{"formula": "tetragonal Al2B3N5", "sg": "#119", "case": "at 5 gigapascals", "xc": "rMS-RPBEl", "average volume per atom [Å³/atom]": 8}
{"formula": "PtAu4", "sg": "I4/m", "xc": "vdW-DF3-opt2", "average volume per atom [Å³/atom]": 17}
{"formula": "tetragonal Rb2Mg2H4ClF", "sg": "#139", "xc": "SG4", "average volume per atom [Å³/atom]": 16}
{"formula": "hexagonal-diamond germanium", "sg": "#194", "case": "biaxial ε∥ = +1.2%, (11-20) plane", "xc": "DFT (PBEsol)", "average volume per atom [Å³/atom]": 23, "experiment": "unstrained Ge (Fd-3m): volume 22.63 Å³/atom (298 K, diffraction)"}
{"formula": "tetragonal ZrCo3Al2", "sg": "#123", "xc": "DFT (PBEsol)", "average volume per atom [Å³/atom]": 13}
{"formula": "cubic CdLa3O", "sg": "#221", "xc": "OFR2", "average volume per atom [Å³/atom]": 25}
{"formula": "orthorhombic V6Pd2CuAu", "sg": "#38", "case": "uniaxial strain ∥ [001]: -2%", "xc": "SevenNet-0 (machine-learned potential)", "average volume per atom [Å³/atom]": 14}
{"formula": "hexagonal ZrNbGaC", "sg": "#187", "xc": "DFT (LDA)", "average volume per atom [Å³/atom]": 15}
{"formula": "orthorhombic Ga6NP5", "sg": "#25", "xc": "DFT (r2SCAN)", "average volume per atom [Å³/atom]": 19}
{"formula": "tetragonal MgAgP", "sg": "#129", "xc": "TM", "average volume per atom [Å³/atom]": 17}
{"formula": "zinc blende gallium antimonide", "sg": "#216", "case": "at 3 gigapascals", "xc": "PET-OMAD-S (machine-learned potential)", "average volume per atom [Å³/atom]": 27}
{"formula": "rhombohedral Nb2V3Al", "sg": "#166", "case": "biaxial ε∥ = -1.2%, (11-20) plane", "xc": "DFT (PBEsol)", "average volume per atom [Å³/atom]": 15}
{"formula": "trigonal HfSnPtS6", "sg": "#156", "xc": "rVV10", "average volume per atom [Å³/atom]": 22}
{"formula": "tetragonal RuPdAl2", "sg": "#123", "xc": "DFT (r2SCAN)", "average volume per atom [Å³/atom]": 14}
{"formula": "AlInN2", "sg": "Pmn21", "xc": "MS-B86bl", "average volume per atom [Å³/atom]": 13}
{"formula": "monoclinic SnPbSi2CGe3", "sg": "#8", "xc": "PET-OMAD-S (machine-learned potential)", "average volume per atom [Å³/atom]": 22}